Simulation summary

trigonal Sr3Ga3Ge2NbO14 (space group P321, #150) by r2SCAN (remark: without LO-TO splitting) => highest phonon wavenumber at q = 0 (without LO–TO splitting) 829 cm^-1
ZrSnO3 (space group R-3) by HSE06+D3 (remark: without LO-TO splitting) => highest phonon wavenumber at q = 0 (without LO–TO splitting) 689 cm^-1
orthorhombic Fr3As2Cl9 (space group Pnma, #62) by r2SCAN+rVV10 (remark: without LO-TO splitting) => highest phonon wavenumber at q = 0 (without LO–TO splitting) 323 cm^-1
Sr4Ti3O10 (space group I4/mmm) by r2SCAN (remark: without LO-TO splitting) => highest phonon wavenumber at q = 0 (without LO–TO splitting) 737 cm^-1
rhombohedral Nd6OsO12 (space group R-3, #148) by r2SCAN (remark: without LO-TO splitting) => highest phonon wavenumber at q = 0 (without LO–TO splitting) 710 cm^-1
10H-carborundum (space group P3m1, #156) by HSE06 (remark: without LO-TO splitting) => highest phonon wavenumber at q = 0 (without LO–TO splitting) 980 cm^-1 [experimental value: SiC (3-layer polytype, F-43m): highest zone-centre phonon = 795 cm⁻¹ (Raman)]
monoclinic yttrium oxyorthosilicate (Y2SiO5) (space group C2/c, #15) by HSE06 (remark: without LO-TO splitting) => highest phonon wavenumber at q = 0 (without LO–TO splitting) 978 cm^-1
Y2GeO5 (space group C2/c) by HSE06 (remark: without LO-TO splitting) => highest phonon wavenumber at q = 0 (without LO–TO splitting) 831 cm^-1